crystal; space group; case; functional; remark; result; measured
orthorhombic CoPt2Ni; Pmmm; nickel-site aluminum, doped with 25% aluminum; PBEsol; -; "density of states within about 0.4 eV of the Fermi level 1.168 states/eV per atom; spin polarisation near the Fermi level -46.72 %; net spin moment of the cell 11.57 μB; largest spin moment on one atom 1.908 μB"; -
monoclinic CdGeI4; Pm; -; LDA; -; formation energy -0.9 eV per atom; -
rhombohedral ZnGeS3; R3c; -; PBE; -; formation energy -0.3 eV per atom; -
tetragonal Mg6CrZnO8; P4/mmm; oxygen-site phosphorus (next to 4 Mg and 2 Zn), on 1 of 16 sublattice sites; PBE; -; "density of states within about 0.4 eV of the Fermi level 0.038 states/eV per atom; spin polarisation near the Fermi level 97.72 %; net spin moment of the cell 7 μB; largest spin moment on one atom 3.252 μB"; -
rhombohedral ordered CdSe0.5S0.5; R3m; -; PBE; -; "lattice constant a 4.283 Å; lattice constant c 21.02 Å; density 5.009 g/cm³; mean distance to the nearest neighbour 2.596 Å; mean distance from S to its 4 nearest neighbours 2.589 Å"; -
rhombohedral Zr3Si3N8; R3; nitrogen-site carbon (next to 3 Si), on 1 of 16 sublattice sites; PBE; -; "net spin moment of the cell 1 μB; largest spin moment on one atom 0.392 μB"; -
cubic Si4GeC3; P-43m; germanium-site nitrogen, on 1 of 4 sublattice sites; PBEsol; doubtful: it includes the strain energy of another functional's geometry; substitution energy -5.0 eV; -
orthorhombic Ta2O5 (tantala); Pmmn; (010) surface, 13.0 Å slab; HSE06@PBE; -; electron affinity 3.9 eV; Ta2O5 (phase not stated): electron affinity = 3.3 eV
rhombohedral GaTe (gallium telluride); R3m; 2D sheet, N = 3 layers; rSCAN; doubtful; electron affinity 4.0 eV; -
monoclinic ordered SnS0.5Se1.5; Pm; -; rev-vdW-DF2; -; calculated smallest direct gap 0.636 eV; -
orthorhombic LiB3C3; Amm2; -; PBEsol; -; density of states within about 0.4 eV of the Fermi level 0.334 states/eV per atom; -
monoclinic B2NAs; C2/m; nitrogen-site oxygen, +3% biaxial strain in the (010) plane (indexed on the ordered cell), 12.5% O doping; LAK; -; density of states within about 0.4 eV of the Fermi level 0.096 states/eV per atom; -
trigonal ordered Sn0.5Si0.5C; P3m1; -; PBE; without LO-TO splitting; highest zone-center phonon 831 cm⁻¹; -
Ta2NbN3; P-62c; (10-10) surface, 13.6 Å film; r2SCAN; -; density of states within about 0.2 eV of the Fermi level 0.312 states/eV per atom; -
monoclinic Sc3AlIn2N6; Cm; -; SevenNet-0 (machine-learned potential); -; volume 12 Å³ per atom; -
(100) orthorhombic ordered In0.5Ga0.5S0.5Te0.5 surface; Pmn21; 8.2 Å slab; PBEsol; -; ionization energy 5.4 eV; -
A15 V3Co; -; cobalt-site manganese, on 1 of 8 sublattice sites; PBE; -; density of states within about 0.4 eV of the Fermi level 0.990 states/eV per atom; -
cubic Mn2Co21B6; Fm-3m; cobalt-site platinum (12-fold site), on 1 of 21 sublattice sites; PBE; -; "density of states within about 0.4 eV of the Fermi level 1.121 states/eV per atom; spin polarisation near the Fermi level -19.60 %; net spin moment of the cell 24.32 μB; largest spin moment on one atom 2.544 μB"; -
rhombohedral Ca2N (dicalcium nitride); R-3m; (11-20) surface, 5.3 Å slab; r2SCAN; -; surface energy 1.0 J/m²; -
(010) monoclinic zirconium dioxide surface; P21/c; 5.2 Å slab; PBE0@PBE; -; calculated band gap 4.3 eV; bulk ZrO2 (P21/c): band gap = 5.5 eV
(100) orthorhombic ordered Ta0.5Nb0.5As0.5P0.5 surface; Imm2; 6.7 Å slab; PBEsol; -; density of states within about 0.2 eV of the Fermi level 0.536 states/eV per atom; -
β-gallium nitride; -; -; PET-MAD-S 1.6 (machine-learned potential); -; "shear modulus (Hill average) 110.1 GPa; Young's modulus (Hill average) 276.6 GPa; elastic constant C11 273.9 GPa; elastic constant C12 147.1 GPa; elastic constant C44 159.2 GPa; Poisson's ratio (Hill average) 0.257"; "C11 = 285 GPa (4.7 K, picosecond acoustics); GaN (F-43m): Young's modulus = 293 GPa (film, Berkovich nanoindentation), C12 = 149 GPa (film, 515 nm, 295 K, surface Brillouin scattering), C44 = 157.7 GPa (film, 515 nm, 295 K, surface Brillouin scattering); GaN (P63mc): shear modulus = 118 GPa, Poisson's ratio = 0.183 (298 K)"
cubic Se3S; Im-3m; -; AM05; -; volume 20 Å³ per atom; -
2H-tungsten diselenide; P63/mmc; neutral tungsten vacancy defect, 24-atom supercell, W-rich conditions; SevenNet-0+D3(BJ) (machine-learned potential); -; formation energy 2.9 eV; -